Simulation summary

| compound | space group | case | method | remark | result | observed |
|---|---|---|---|---|---|---|
| orthorhombic magnesium silicon nitride | Pna2_1 | substitutional Au impurity at the Si site (AuSi), 25% Au doping | DFT-HSE06 | doubtful: the cells may differ in a second way, such as a distortion that only some of them made, so their differences needn't come from the stated change | calculated widest gap in the density of states around EF 2.344 eV; calculated HOMO-LUMO energy gap ΔEHL 0.000 eV; net spin magnetic moment per cell 0.111 μ_B; maximum spin magnetic moment on a single atom 0.032 μ_B | undoped MgSiN2 (wurtzite-type superstructure, orthorhombic, Pna21): band gap 5.6 eV (powder, X-ray absorption and emission spectroscopy) |
| ilmenite-type lithium niobate | R-3 | substitutional In impurity at the Nb site (InNb), 1/8 substitution | DFT-PBEsol | - | calculated widest gap in the density of states around EF 3.570 eV; calculated HOMO-LUMO energy gap ΔEHL 0.201 eV | undoped LiNbO3 (R3c): band gap 4.0 eV (approximate) |